Calculated properties

crystal  symmetry  lab value  theory  result
NiCuBe2  Fm-3m, cubic  -  r2SCAN  phonon-limited resistivity at 300 K along the best direction in r2SCAN 5.33 μΩ cm; ratio of the highest to the lowest resistivity by direction in r2SCAN 1; phonon-limited resistivity at 77 K by Ziman's formula 0.60 μΩ cm; rise of the phonon-limited resistivity with temperature at 300 K in r2SCAN 0.412 % per K; Drude lifetime of the electrons at 300 K in r2SCAN 12.5 fs; plasma energy in r2SCAN 8.56 eV
Sr2BiNbO6  P2_1/c, monoclinic  -  r2SCAN  mean electron mass 0.61 electron masses
Li2Al5H  I4mm, tetragonal  -  r2SCAN  volume 14.7 Å³ per atom
NaLiSiO3  Cc, monoclinic  -  r2SCAN  volume 11.1 Å³ per atom
Sr3PN  Pm-3m, cubic  -  r2SCAN+rVV10  density 4.02 g/cm³; energy above competing phases 61 meV/atom; cohesive energy 3.86 eV/atom
scheelite-type YVO4  I41/a  YVO4 (I41/amd): volume = 13.28 Å³/atom (diffraction)  r2SCAN+rVV10  volume 11.7 Å³ per atom
Ba3PbO5  Amm2, orthorhombic  -  a learned potential, harmonic, on a structure that the potential relaxed and DFT didn't  lowest optical phonon at Γ (negative if imaginary) by a learned potential -38 cm⁻¹; highest phonon at Γ without the LO shift by a learned potential 648 cm⁻¹; lowest phonon among the waves that double the cell (negative if imaginary) by a learned potential -58 cm⁻¹; most imaginary phonon (negative, or 0 if there is none) by a learned potential -58 cm⁻¹; top of the phonon spectrum by a learned potential 740 cm⁻¹
SrPdTl2  Cmcm  -  r2SCAN+rVV10  width of the hyperbolic range of photon energy 0.00 eV; chroma C* 4; lightness L* 80; redness a* -2; yellowness b* 4; least plasma energy over polarisations 4.18 eV